[PBE] Ir2O8RuW (Cmmm), biaxially strained by -1% in the (010) plane: density of states within about 0.4 eV of the Fermi level = 0.371 states/eV per atom, mean in-plane stress, positive in tension = -6.721 GPa
[PBE] Re3As2S3 (P-62m): density of states within about 0.2 eV of the Fermi level = 0.596 states/eV per atom
[PBEsol] Hf3O8Zr (P-42m), biaxially strained by +1% in the (001) plane: lattice constant a = 5.086 Å, lattice constant c = 5.121 Å, density = 9.460 g/cm³, mean distance to the nearest neighbour = 2.066 Å, longest distance from O to its first shell of neighbours = 2.095 Å, strain normal to the (001) plane = -0.420 %
[PBE] MnFe2Pt (Pmm2), +2% biaxial strain in the (100) plane: magnetic moment = 2.33 μB per atom
[PBEsol] B20 AlPt: density of states within about 0.2 eV of the Fermi level = 0.210 states/eV per atom, shear modulus (Hill average) = 81.07 GPa, Young's modulus (Hill average) = 214.7 GPa, elastic constant C11 = 319.7 GPa, elastic constant C12 = 145.7 GPa, elastic constant C44 = 77.35 GPa
[r2SCAN] CHgRu3 (Pm-3m), under uniaxial strain of -2% in the [110] direction (remark: doubtful): magnetic moment = 0.44 μB per atom
[optB88-vdW] CHf3N2 (C2/m): formation energy = -1.87 eV per atom
[CHGNet 0.3.0 (machine-learned potential)] MoN6Nb5 (P-6m2), biaxially strained by -1% in the (0001) plane: energy relative to the unstrained cell = 1.527 meV/atom, mean in-plane stress, positive in tension = -2.337 GPa
[LDA] Ba3O4Sr (Pm-3m), [110], [001] shear strain component = +1.5%: energy relative to the unstrained cell = 0.530 meV/atom, shear stress = 0.582 GPa
[MACE-MPA-0 (machine-learned potential)] Pb3ZrSn2O9 (P-3m1) (remark: without LO-TO splitting): highest zone-center phonon = 763 cm⁻¹
[PET-OMat-S (machine-learned potential)] θ-aluminum(III) oxide (C2/m), biaxially strained by +4.5% in the (001) plane: volume = 10.4 Å³ per atom; vs experimental value: unstrained Al2O3 (C2/m): volume = 9.37 Å³/atom (diffraction)
[PBEsol] CdNa2Se2 (Ibam), at the lattice parameters of Na2ZnSe2: lowest optical phonon at the zone centre (negative if imaginary) = 55.10 cm⁻¹, mean electronic relative permittivity = 5.568, long-wavelength refractive index (mean over directions) = 2.360
[r2SCAN] B1 lithium chloride, biaxially strained by +2% in the (001) plane (remark: doubtful): lowest optical phonon at the zone centre (negative if imaginary) = -171.2 cm⁻¹
[PET-MAD-S 1.6 (machine-learned potential)] HfSi2Zr (P21/m): volume = 17.3 Å³ per atom
[PBE] HfS2 (Fd-3m) (remark: without LO-TO splitting): highest zone-center phonon = 324 cm⁻¹; vs experimental value: HfS2 (P-3m1): highest zone-centre phonon = 336 cm⁻¹ (single crystal, Raman scattering)
[r2SCAN] CdHgSTe (P4/mmm), under 1.5 GPa: calculated band gap = 0.00 eV
[PET-OMat-S (machine-learned potential)] zinc-blende cadmium monosulfide (F-43m): volume = 26.1 Å³ per atom; vs experimental value: volume = 24.81 Å³/atom (diffraction)
[AM05] AuHgLu6 (Pm-3): density of states within about 0.2 eV of the Fermi level = 1.247 states/eV per atom
[PBE] Ge3S2Se (P-3m1): lowest optical phonon at the zone centre (negative if imaginary) = -117.8 cm⁻¹
[HSE06@PBE] AlAs3Ga2 (Cm), Cm site ordering, fraction of unlike pairs = 44%: calculated band gap = 1.46 eV
[PBE] 6H-SiC (P63mc), +1.5% biaxial strain in the (0001) plane: static dielectric constant = 10.6; vs experimental value: unstrained SiC (6H, P63mc): static permittivity = 9.7 (298 K)
[rev-vdW-DF2] WC (R3m), -3.6% biaxial strain in the (0001) plane, other dimensions held: mean distance to the nearest neighbour = 2.141 Å, shortest distance from C to its first shell of neighbours = 2.127 Å, longest distance from C to its first shell of neighbours = 2.165 Å
[WC] CoMnO2 (R-3m): density of states within about 0.2 eV of the Fermi level = 0.961 states/eV per atom, mean Fermi velocity = 0.935 10⁵ m/s, spin polarisation near the Fermi level = 100 %, largest spin moment on one atom = 4.217 μB
[HSE06@PBE] O4TaTl (Cmc21): calculated band gap = 1.84 eV
[SevenNet-0 (machine-learned potential)] NaCl-type strontium monotelluride, under uniaxial strain of +1.2% in the [001] direction: energy relative to the unstrained cell = 0.866 meV/atom, uniaxial stress, positive in tension = 0.594 GPa
[MACE-MPA-0+D3(BJ) (machine-learned potential)] Al2CaHfO6 (R32): lowest optical phonon at the zone centre (negative if imaginary) = -211.3 cm⁻¹
[LDA+SOC] PtS2Se2Ti (P2/m): volume = 19.1 Å³ per atom
[GFN1-xTB (tight binding)] Co2NiSi6 (P-3m1): lowest optical phonon at the zone centre (negative if imaginary) = 33.71 cm⁻¹
[WC] FePt3 (C2/m) (remark: not the ground state): density of states within about 0.2 eV of the Fermi level = 1.082 states/eV per atom, mean Fermi velocity = 3.437 10⁵ m/s, spin polarisation near the Fermi level = -21.24 %, largest spin moment on one atom = 3.025 μB; vs experimental value: FePt3 (Pm-3m): ordered moment = 3.3 μB (for Fe, neutron diffraction)
[PBEsol] W3Al (Pm-3n): volume = 15.2 Å³ per atom
[PBEsol] Ac2SnZn (Fm-3m), biaxially strained by -1% in the (001) plane (remark: without LO-TO splitting): highest zone-center phonon = 118 cm⁻¹
[r2SCAN] NiO (nickelous oxide) (P63mc), at the lattice parameters of ZnO: density of states within about 0.2 eV of the Fermi level = 0.729 states/eV per atom, mean Fermi velocity = 2.051 10⁵ m/s, spin polarisation near the Fermi level = -99.99 %, largest spin moment on one atom = 1.621 μB; vs experimental value: unstrained NiO (rock salt, Fm-3m): ordered moment = 2 μB (for Ni)